ordered Ba$_{0.5}$Ca$_{0.5}$AuAg [C2/m, monoclinic] by r2SCAN meta-GGA => a-axis lattice constant 8.282 Å, cell length b 4.785 Å, c lattice constant 7.792 Å, volumetric mass density 8.464 g/cm^3, ⟨d$_{NN}$⟩ 2.965 Å, average nearest-neighbor distance around Ba (CN = 14) 3.645 Å
Ag$_2$CuVTe$_4$ [P$\bar{4}$2m, tetragonal] by HSE06 hybrid DFT => a-axis lattice constant 6.447 Å, c lattice constant 6.060 Å, volumetric mass density 5.541 g/cm^3, ⟨d$_{NN}$⟩ 2.604 Å, average nearest-neighbor distance around Ag (CN = 4) 2.749 Å
magnesium metavanadate [C2/m, monoclinic] by r2SCAN meta-GGA => a-axis lattice constant 9.741 Å, cell length b 3.447 Å, c lattice constant 7.014 Å, ⟨d$_{NN}$⟩ 1.737 Å, lattice parameter β (conventional cell) 98.08 deg, shortest V–neighbor distance in the first coordination shell 1.635 Å; vs observed: a = 9.296, b = 3.5, c = 6.741 Å (monoclinic brannerite-type, powder XRD, on the paper's own axes)
Cd2Be2S3Se [R3m] by r2SCAN meta-GGA => a-axis lattice constant 3.819 Å, c lattice constant 38.70 Å, volumetric mass density 4.260 g/cm^3, ⟨d$_{NN}$⟩ 2.287 Å, shortest Se–neighbor distance in the first coordination shell 2.210 Å, longest center-to-vertex distance in the Se coordination polyhedron 2.319 Å
V10InGa [C2/m], -1% biaxial strain in the (100) plane by r2SCAN meta-GGA => a-axis lattice constant 8.791 Å, cell length b 6.133 Å, c lattice constant 6.493 Å, volumetric mass density 6.959 g/cm^3, ⟨d$_{NN}$⟩ 2.487 Å, shortest Ga–neighbor distance in the first coordination shell 2.680 Å
KBa2TlI6 [R3] by r2SCAN meta-GGA => a-axis lattice constant 8.870 Å, c lattice constant 23.14 Å, volumetric mass density 4.042 g/cm^3, ⟨d$_{NN}$⟩ 3.455 Å
SnSi$_2$Ge$_3$ [P3m1, trigonal], biaxial ε$_∥$ = -0.5%, (0001) plane by DFT (PBEsol) => a-axis lattice constant 4.028 Å, c lattice constant 9.995 Å, volumetric mass density 4.643 g/cm^3, ⟨d$_{NN}$⟩ 2.445 Å, shortest Si–neighbor distance in the first coordination shell 2.407 Å, longest center-to-vertex distance in the Si coordination polyhedron 2.594 Å
La4AsPBr4 [C2/m] by r²SCAN+D3(BJ) => a-axis lattice constant 21.43 Å, cell length b 4.287 Å, c lattice constant 7.419 Å, volumetric mass density 5.095 g/cm^3, ⟨d$_{NN}$⟩ 3.013 Å, lattice parameter β (conventional cell) 110.2 deg
PtAu2Zn [Cmm2] by r2SCAN meta-GGA => a-axis lattice constant 4.066 Å, cell length b 4.069 Å, c lattice constant 7.695 Å, volumetric mass density 17.07 g/cm^3, ⟨d$_{NN}$⟩ 2.711 Å, average nearest-neighbor distance around Zn (CN = 12) 2.747 Å
Ca$_2$MgN$_6$C$_6$O$_6$ [R$\bar{3}$, rhombohedral] by r2SCAN meta-GGA => a-axis lattice constant 6.663 Å, c lattice constant 16.45 Å, volumetric mass density 2.810 g/cm^3, ⟨d$_{NN}$⟩ 1.463 Å, average nearest-neighbor distance around Ca (CN = 9) 2.639 Å
SrNiIn$_3$ [Fmm2, orthorhombic] by r2SCAN meta-GGA => a-axis lattice constant 6.611 Å, cell length b 6.594 Å, c lattice constant 11.19 Å, volumetric mass density 6.684 g/cm^3, ⟨d$_{NN}$⟩ 2.722 Å, mean In NN distance 2.557 Å
ordered Sn$_{0.3}$Si$_{0.7}$ [I$\bar{4}$m2, tetragonal], -3% [110] uniaxial strain by r2SCAN meta-GGA => a-axis lattice constant 4.018 Å, c lattice constant 29.42 Å, volumetric mass density 3.868 g/cm^3, ⟨d$_{NN}$⟩ 2.461 Å, shortest Sn–neighbor distance in the first coordination shell 2.553 Å, longest center-to-vertex distance in the Sn coordination polyhedron 2.736 Å
BaSrZnWO$_6$ [F$\bar{4}$3m, cubic] by HSE06 hybrid DFT => a-axis lattice constant 8.037 Å, volumetric mass density 7.295 g/cm^3, ⟨d$_{NN}$⟩ 2.117 Å
RbKAuAs [P2$_1$/m, monoclinic], biaxial ε$_∥$ = -1.5%, (010) plane by r2SCAN meta-GGA => a-axis lattice constant 6.138 Å, cell length b 6.475 Å, c lattice constant 6.467 Å, volumetric mass density 5.346 g/cm^3, ⟨d$_{NN}$⟩ 2.946 Å, shortest Rb–neighbor distance in the first coordination shell 3.447 Å
Sc$_2$PdCu [P4/mmm, tetragonal] by r2SCAN meta-GGA => a-axis lattice constant 3.264 Å, c lattice constant 6.542 Å, volumetric mass density 6.191 g/cm^3, ⟨d$_{NN}$⟩ 2.823 Å
ruthenium by r2SCAN meta-GGA => a-axis lattice constant 2.706 Å, c lattice constant 4.272 Å, volumetric mass density 12.39 g/cm^3, ⟨d$_{NN}$⟩ 2.646 Å, average nearest-neighbor distance around Ru (CN = 12) 2.676 Å; vs observed: a = 2.706, c = 4.281 Å (hexagonal), density 12.2 g/cm³ (hexagonal close packed)
Pt$_3$TeS$_2$Se$_3$ [Cm, monoclinic], -3% [010] uniaxial strain by r²SCAN+D3(BJ) => a-axis lattice constant 12.54 Å, cell length b 3.609 Å, c lattice constant 8.562 Å, volumetric mass density 8.818 g/cm^3, ⟨d$_{NN}$⟩ 2.467 Å, shortest S–neighbor distance in the first coordination shell 2.390 Å
RbHO [Cmc2$_1$, orthorhombic] by r2SCAN meta-GGA => a-axis lattice constant 4.119 Å, cell length b 10.83 Å, c lattice constant 4.220 Å, volumetric mass density 3.615 g/cm^3, ⟨d$_{NN}$⟩ 1.585 Å; vs observed: a = 4.111, b = 10.991, c = 4.197 Å (15 K, neutron powder diffraction, on the paper's own axes); RbHO (P21/m): density 3.2 g/cm³ (298 K)
TaPt$_2$ [Immm, orthorhombic] by r2SCAN meta-GGA => a-axis lattice constant 2.835 Å, cell length b 3.917 Å, c lattice constant 8.536 Å, volumetric mass density 20.01 g/cm^3, ⟨d$_{NN}$⟩ 2.791 Å, shortest Ta–neighbor distance in the first coordination shell 2.791 Å
AlSiS [R$\bar{3}$m, rhombohedral], under 1 GPa pressure by r²SCAN+D3(BJ) => a-axis lattice constant 3.674 Å, c lattice constant 31.96 Å, volumetric mass density 2.323 g/cm^3, ⟨d$_{NN}$⟩ 2.314 Å, shortest S–neighbor distance in the first coordination shell 2.327 Å, longest center-to-vertex distance in the S coordination polyhedron 2.327 Å
B$_4$N$_3$P [Cm, monoclinic], biaxial ε$_∥$ = -1%, (001) plane by r2SCAN meta-GGA => a-axis lattice constant 8.999 Å, cell length b 2.701 Å, c lattice constant 4.794 Å, volumetric mass density 3.364 g/cm^3, ⟨d$_{NN}$⟩ 1.612 Å, shortest N–neighbor distance in the first coordination shell 1.555 Å
Y$_2$Ga [I4/mcm, tetragonal] by r2SCAN meta-GGA => a-axis lattice constant 7.140 Å, c lattice constant 6.402 Å, volumetric mass density 5.038 g/cm^3, ⟨d$_{NN}$⟩ 3.086 Å
Sc2C [P-3m1], +0.5% biaxial strain in the (0001) plane by r2SCAN meta-GGA => a-axis lattice constant 3.339 Å, c lattice constant 5.655 Å, volumetric mass density 3.099 g/cm^3, ⟨d$_{NN}$⟩ 2.285 Å, shortest C–neighbor distance in the first coordination shell 2.285 Å, longest center-to-vertex distance in the C coordination polyhedron 2.285 Å
YbRu$_2$Si$_2$ [I4/mmm, tetragonal] by r2SCAN meta-GGA (remark: doubtful) => a-axis lattice constant 4.161 Å, c lattice constant 9.549 Å